DFT results

HSE06 run on CdHg2ZnTe4 in P3m1 finished: mean atomic volume = 33.8 Å^3/atom
PET-MAD-S 1.6 (machine-learned potential) run on trigonal ordered Mg0.75Zn0.25O in P3m1, no. 156, +2% [0001] uniaxial strain finished: mean atomic volume = 12.0 Å^3/atom
rVV10 run on trigonal Mo3S4Se2 in P3m1, no. 156 finished: mean atomic volume = 19.2 Å^3/atom
HSE06 run on hexagonal Nb5Zn in P-62m, no. 189 finished: mean atomic volume = 17.7 Å^3/atom
HSE06 run on stannite Cu2ZnSiTe4, +1.5% [110] uniaxial strain finished: mean atomic volume = 27.1 Å^3/atom
PBEsol run on tetragonal Au3Pd2 in I4/mmm, no. 139 finished: mean atomic volume = 16.0 Å^3/atom
PET-OMAD-S (machine-learned potential) run on B2 ScRh finished: mean atomic volume = 16.1 Å^3/atom [observed: volume = 16.45 Å³/atom (diffraction)]
HSE06 run on trigonal RbKTeSe in P3m1, no. 156 finished: mean atomic volume = 41.6 Å^3/atom